AuAgK2Rb2P2 (space group Pm) was studied in HSE06, where its lattice constant a equals 6.356 Å, its lattice constant b equals 12.40 Å, its lattice constant c equals 6.360 Å, its density equals 4.234 g/cm³, its mean distance to the nearest neighbour equals 2.918 Å and its β of the conventional cell equals 105.5 °.

Within r2SCAN, Ga4Nb3Ti (space group Pmm2) is found to have a lattice constant a of 3.528 Å, a lattice constant b of 3.746 Å, a lattice constant c of 9.917 Å, a density of 7.669 g/cm³, a mean distance to the nearest neighbour of 2.542 Å and a shortest distance from Nb to its first shell of neighbours of 2.628 Å.

Within r2SCAN+D3(BJ), SbS (space group P-3m1) is found to have a lattice constant a of 3.953 Å, a lattice constant c of 22.71 Å, a density of 4.987 g/cm³ and a mean distance to the nearest neighbour of 2.734 Å.

Within r2SCAN, NbRu3O8 (space group C2/m) (+2% biaxial strain in the (001) plane) is found to have a lattice constant a of 9.395 Å, a lattice constant b of 6.243 Å, a lattice constant c of 4.478 Å, a density of 6.628 g/cm³, a mean distance to the nearest neighbour of 1.972 Å and a shortest distance from Nb to its first shell of neighbours of 1.988 Å.

Be2Hg3S5 (space group R3m) was studied in r2SCAN, where its lattice constant a equals 3.834 Å, its lattice constant c equals 49.53 Å, its density equals 6.162 g/cm³, its mean distance to the nearest neighbour equals 2.281 Å, its shortest distance from Be to its first shell of neighbours equals 2.037 Å and its longest distance from Be to its first shell of neighbours equals 2.305 Å.

Pd3Si4 (space group C2/m) (-1% biaxial strain in the (001) plane) was studied in r2SCAN, where its lattice constant a equals 11.83 Å, its lattice constant b equals 3.634 Å, its lattice constant c equals 5.114 Å, its density equals 6.548 g/cm³, its mean distance to the nearest neighbour equals 2.427 Å and its shortest distance from Si to its first shell of neighbours equals 2.326 Å.

Within PBEsol, MgK2H4 (space group I4/mmm) is found to have a lattice constant a of 3.990 Å, a lattice constant c of 13.42 Å, a density of 1.657 g/cm³ and a mean distance to the nearest neighbour of 2.219 Å. Experimentally, MgK2H4 (I4/mmm) has a = 4.036, c = 13.592 Å (diffraction).

PtCoRuNb (space group Pmmm) (-1.5% biaxial strain in the (001) plane) was studied in r2SCAN, where its lattice constant a equals 3.686 Å, its lattice constant b equals 3.715 Å, its lattice constant c equals 4.004 Å, its density equals 13.57 g/cm³, its mean distance to the nearest neighbour equals 2.617 Å and its shortest distance from Nb to its first shell of neighbours equals 2.617 Å.

Within PBEsol, Ni5Co7 (space group Pmm2) (+3% uniaxial strain along [001]) is found to have a lattice constant a of 2.419 Å, a lattice constant b of 7.278 Å, a lattice constant c of 7.146 Å, a density of 9.318 g/cm³, a mean distance to the nearest neighbour of 2.415 Å and a shortest distance from Ni to its first shell of neighbours of 2.419 Å.

Within r2SCAN, FeTa4P (space group P4/mcc) (+2.4% biaxial strain in the (001) plane) is found to have a lattice constant a of 6.222 Å, a lattice constant c of 4.977 Å, a density of 13.97 g/cm³, a mean distance to the nearest neighbour of 2.552 Å, a shortest distance from Ta to its first shell of neighbours of 2.584 Å and a longest distance from Ta to its first shell of neighbours of 3.386 Å. In the lab, unstrained FeTa4P (Nb4CoSi type, P4/mcc) shows a = 6.101, c = 5.006 Å (X-ray diffraction) and a density of 14.45 g/cm³ (X-ray density, X-ray diffraction).

LiAs3O8 (space group C2/m) (-1.5% biaxial strain in the (001) plane) was studied in r2SCAN, where its lattice constant a equals 7.780 Å, its lattice constant b equals 5.206 Å, its lattice constant c equals 6.693 Å, its density equals 4.413 g/cm³, its mean distance to the nearest neighbour equals 1.715 Å and its shortest distance from O to its first shell of neighbours equals 1.621 Å.

Within HSE06, AlIn3Sc2N6 (space group P3m1) (+1.2% biaxial strain in the (0001) plane) is found to have a lattice constant a of 3.224 Å, a lattice constant c of 15.51 Å, a density of 6.488 g/cm³, a mean distance to the nearest neighbour of 2.244 Å, a shortest distance from Al to its first shell of neighbours of 2.159 Å and a longest distance from Al to its first shell of neighbours of 2.161 Å.